Simulation summary

Crystal	Space group	Case	Method	Remark	Result	experiment
Ga₂GeSe	I4̄2d	-	vdW-DF-cx	-	volume 23.9 Å³ per atom	-
Nd2Fe4Ir13	R3m	-	r²SCAN	-	density 16.76 g/cm³; energy above competing phases 80 meV/atom; states at Fermi level 0.95 per eV per atom	-
Zn₂BeO₃	Cmc2₁	-	r2SCAN+rVV10	-	calculated least direct gap 2.66 eV	-
CaRh₂O₄	Pnma	-	r²SCAN	-	shear modulus 88 GPa; Young's modulus 230 GPa	-
Co₃Ni	P6₃/mmc	fluorine interstitial	r²SCAN	-	binding energy of one added F atom -0.91 eV; volume that one added F atom takes up 15.8 Å³; change of the cell's net moment with one F atom added 2.13 μB	-
Y2Ni4GeP3	P4mm	-	r²SCAN	-	density 6.67 g/cm³; energy above competing phases 22 meV/atom; cohesive energy 5.09 eV/atom; states at Fermi level 0.35 per eV per atom	-
NbCoB₂(102)	Pnma	-	r²SCAN	-	surface energy 3.26 J/m²	-
V₄Si₄O₁₃	P1̄	-	r2SCAN+U	-	magnetic moment 0.00 μB per atom	-
La₂YO₃	P3̄m1	-	r2SCAN+rVV10	-	volume 15.8 Å³ per atom	-
Hf5TaN6	C2/m	-	r²SCAN	-	formation energy -1.74 eV per atom	-
SnAsTe₃	R3m	-	rev-vdW-DF2	-	calculated band gap 0.00 eV	-
Mg₂Zn₇	R3̄m	-	r²SCAN	-	density 5.87 g/cm³; energy above competing phases 32 meV/atom; cohesive energy 1.61 eV/atom; states at Fermi level 0.25 per eV per atom	-
Nd3Te2	Pnma	(101) surface	r²SCAN	-	surface energy 0.76 J/m²	-
Y₂Cu₃(010)	Cmce	-	r²SCAN	on (010), C next to Y, H to Cu and Y	energy of CH4's fragments side by side in r2SCAN -0.88 eV	-
ZrCd(001)	P4/nmm	sites: 1	RPA, on RPBE's structures	-	adsorption energy of O in the RPA -0.16 eV	-
Co8ScO4(PO4)3F4	P1	-	r2SCAN+U	-	bulk modulus 106 GPa	-
LiMn₃O₆(010)	Cm	-	r²SCAN	-	adsorption energy of O by r2SCAN 1.68 eV; adsorption energy of OOH by r2SCAN 3.02 eV; adsorption energy of O less that of OOH by r2SCAN -1.34 eV	-
delta-BiB₃O₆	-	-	DD-RSH-CAM with spin-orbit coupling	-	calculated excess of the least direct gap over the band gap by DD-RSH-CAM 0.04 eV	-
Sc₃InS(201)	Pnma	-	r²SCAN	on the In side of (201), next to Sc	barrier to splitting adsorbed H2 in r2SCAN 0.07 eV	-
HoRuGa₃	Pm3̄m	-	r2SCAN+rVV10	4f moments left out	magnetic moment 0.00 μB per atom	-
Ba₃SrSb₂O₉	P1̄	-	r2SCAN+U ΔSCF, scaled to measurement	-	estimated energy of Ce³⁺'s lowest 4f-5d absorption 3.15 eV	-
Y₂Te₂Se	R3̄m	-	the single-layer tool (HSE06, on r2SCAN+rVV10's structure)	-	band gap of a free layer in HSE06 1.64 eV	-
CaNiAl4	Cmcm	(021) surface, no spin	r²SCAN	-	surface energy 1.29 J/m²	-
Bi₃(TeO₆)(BO₃)	P6₃	-	a fit to the RPA's screening (on r2SCAN's bands)	-	inverse range of the screening 1.33 Å⁻¹	-
MAX-phase Zr₂GaC	-	-	revTPSS	-	volume 16.8 Å³ per atom	-
GaAlN₂	Pmc2₁	-	DD-RSH-CAM	-	calculated band gap by DD-RSH-CAM 5.03 eV	-
HoRh2	Fd-3m	(311) surface	r²SCAN	-	surface energy 1.96 J/m²	-
Ca₄In₆O₁₃	Iba2	-	HSE	-	formation energy -2.03 eV per atom	-
As4S5	P21/m	-	r2SCAN+rVV10	-	volume 25.2 Å³ per atom	volume = 25.16 Å³/atom (diffraction)
Ca₅Sn₂(131)	Cccm	-	r²SCAN	-	ionization energy 2.23 eV	-
Ba2SrTeO6	C2/m	-	HSE	-	calculated band gap 5.35 eV	-
Sr₂SiS₄(101̄)	P2₁/m	-	r²SCAN	about 0.7 eV more on a face of like energy	semilocal electron affinity 1.27 eV; semilocal ionisation energy 4.67 eV	-